Simulation summary

formula	symmetry	system	theory	result	experiment
tetragonal Mg2ScPd3	No. 123	-	LDA (VWN)	DOS near E_F (about ±0.2 eV) 0.464 states/eV per atom	-
cubic TaW2	No. 227	-	r2SCAN	DOS near E_F (about ±0.2 eV) 0.768 states/eV per atom; G_H 95.11 GPa; Young's modulus (Voigt–Reuss–Hill average) 255.5 GPa; second-order elastic constant C11 366.1 GPa; second-order elastic constant C12 224.8 GPa; second-order elastic constant C44 116.1 GPa	-
rhombohedral Y2CoWO6	No. 148	on the lattice of Y2CoCrO6	r2SCAN-L	net magnetization 0.30 μ_B/atom	-
SrAg2GeSi	I4mm	-	r2SCAN	V/N 20.8 Å³/atom	-
UCu2	Cmcm	-	SevenNet-0 (machine-learned potential)	V/N 16.6 Å³/atom	-
orthorhombic RuIr	No. 51	-	r2SCAN	calculated bandgap energy 0.00 eV	-
C40 TiSi2	P6222	-	r2SCAN	V/N 14.0 Å³/atom	TiSi2 (Fddd): volume = 14.14 Å³/atom (diffraction)
rhombohedral Li3PtPd8	No. 166	-	PET-OMAD-S (machine-learned potential)	V/N 16.5 Å³/atom	-
Mn2CN2O2	C2/m	-	LDA	DOS near E_F (about ±0.4 eV) 0.454 states/eV per atom; largest single-site spin moment (m_max) 3.040 Bohr magnetons	-
orthorhombic Co3Al2B2	No. 65	-	r2SCAN	bulk modulus K 207 GPa	-
trigonal zinc(II) sulfide	No. 156	at 6 GPa	optB88-vdW	calculated bandgap energy 2.28 eV	ZnS (zincblende, F-43m) at ambient pressure: band gap = 3.54 eV (300 K, direct)
hexagonal niobium ditelluride	No. 187	-3% uniaxial strain along [1-100]	HISS	DOS near E_F (about ±0.4 eV) 0.633 states/eV per atom	-